Simulation summary

| compound | space group | system | theory | remark | result | lab value |
|---|---|---|---|---|---|---|
| Ni2FeTe3 | R-3c | - | r2SCAN+rVV10 | - | volume 19 Å³ per atom | - |
| Cu2SiO4 | I-42d | - | HSE06 | doubtful | energy of formation -1.5 eV per atom | - |
| LaZnAsO | R-3m | - | BLYP | - | volume 21 Å³ per atom | - |
| ZnRh3La2 | R-3m | - | PBEsol | - | elastic constant C33 224.4 GPa; elastic constant C44 24.96 GPa; Drude plasma energy (mean over directions) 3.875 eV; Drude plasma energy (in the basal plane) 3.689 eV; Drude plasma energy (along c) 4.224 eV; resistivity times mean free path, ρλ (mean over directions) 14.80 10⁻¹⁶ Ω m² | - |
| Cd2Pd3 | I4/mmm | - | PET-OMat-S (machine-learned potential) | - | shear modulus (Hill average) 38.53 GPa; Young's modulus (Hill average) 104.4 GPa; elastic constant C11 155.1 GPa; elastic constant C12 86.26 GPa; elastic constant C13 113.7 GPa; elastic constant C33 142.6 GPa | - |
| sphalerite ZnTe | - | - | r²SCAN | - | mean lattice thermal conductivity at 300 K 21.35 W/(m K); mean lattice thermal conductivity at 300 K with a single isotope of each element 22.38 W/(m K) | thermal conductivity 18 W/(m K) (300 K) |
| Ti2BaN3 | Immm | - | MACE-MPA-0 (machine-learned potential) | - | bulk modulus 147 GPa | - |
| SnMgF6 | Fm-3m | - | LDA (VWN) | doubtful | hole mass (harmonic mean over directions) 2.729 m_e | - |
| CsK2OBr | P4/mmm | - | MACE-MPA-0 (machine-learned potential) | without LO-TO splitting | top optical phonon 210 cm⁻¹ | - |
| PtRhFeV | Pmmm | - | PBEsol+DMFT | - | largest lasting moment of a d shell in the paramagnet 1.659 μB; largest instantaneous moment of a d shell 2.355 μB; mass enhancement of the quasiparticles 2.701 | - |
| Ta3Se | Pm-3n | - | LDA | - | lowest optical phonon at the zone centre (negative if imaginary) 84.66 cm⁻¹ | - |
| Co2NiGe2 | R3m | - | LDA | - | theoretical band gap 0.0 eV | - |
| Ga2InNi3Fe3Nb3 | Imm2 | - | MS-B86bl | - | theoretical band gap 0.0 eV | - |
| WIn6O12 | R-3 | -3.6% uniaxial strain along [0001] | HSE06 | - | theoretical band gap 3.8 eV | - |
| NiLa2Ba | R3m | - | rev-vdW-DF2 | doubtful: it includes the strain energy of another functional's geometry | energy of formation -0.1 eV per atom | - |
| ordered Ba2Sb0.5As0.5 | P4/mmm | - | PET-OMat-S (machine-learned potential) | - | energy of formation -0.9 eV per atom | - |